Computed values

* WMo2Te2O15 [No. 1], no spin: r²SCAN calculated Eg 2.02 eV
* elpasolite CLYC: r²SCAN calculated Eg 5.46 eV [observed: band gap = 7.5 eV (estimate from optical spectroscopy)]
* LiLuMgN2 [No. 156]: DD-r2SCANH with spin-orbit coupling calculated Eg 2.54 eV
* titanium disulfide (TiS2) [No. 166]: HSE06 calculated Eg 0.68 eV [observed: TiS2 (C6 (CdI2 type), P-3m1): optical gap = 0.7 eV (298 K, near-stoichiometric, slightly Ti-rich)]
* vuagnatite (CaAlSiO4(OH)): HSE06 calculated Eg 7.35 eV
* Pr2MgPd4Ag2 [C2/m]: r²SCAN (remark: 4f levels left out) calculated Eg 0.00 eV
* Ba2Pt2I [P63/mmc]: LDA calculated Eg 0.00 eV
* tungsten oxytetrachloride (WOCl4) [No. 75]: HSE06 calculated Eg 2.79 eV
* Zn2SeCl2 [No. 119]: G0W0 with spin-orbit coupling calculated Eg 4.30 eV
* LiTiPtIn [No. 216]: HSE06 calculated Eg 1.36 eV
* Hg3Sb2F12 [C2]: HSE06 calculated Eg 3.01 eV
* Li4BeN2 [R-3m]: HSE06 calculated Eg 3.04 eV